First-principles data

Within DD-RSH-CAM+SOC, CdRb2F2Cl2 (I4/mmm, tetragonal) (pressure: 6 GPa) is found to have a calculated minimum direct band gap of 8.226 eV. InBr2I (P63/mmc) was studied in HSE06, where its calculated minimum direct band gap equals 2.003 eV. Within PBEsol0, LaTaO4 (I41/amd) is found to have a calculated minimum direct band gap of 6.777 eV. Within HSE06, BiTeF (P63mc) (-1% biaxial strain in the (0001) plane) is found to have a calculated minimum direct band gap of 2.219 eV, an elastic strain energy of 1.467 meV atom⁻¹ and an average of the two in-plane principal stresses (tension taken as positive) of -0.823 GPa. In experiments on MoO3 (orthorhombic alpha-MoO3, Pnma), the smallest direct gap is 3.2 eV (nanostructure, diffuse reflectance spectroscopy). β′-MoO3 (P2_1/c, monoclinic) (sheared by +6.75% between the [010] and [001] axes) was studied in vdW-DF2, where its calculated minimum direct band gap equals 1.790 eV. Within B1WC, AlGa3N2P2 (Cm, monoclinic) is found to have a calculated minimum direct band gap of 1.051 eV. LaSbS2F2 (Pmn2_1, orthorhombic) was studied in r2SCAN+rVV10, where its calculated minimum direct band gap equals 2.118 eV. Within revM11, Ga2BeSiN4 (I-42m, tetragonal) is found to have a calculated minimum direct band gap of 10.51 eV.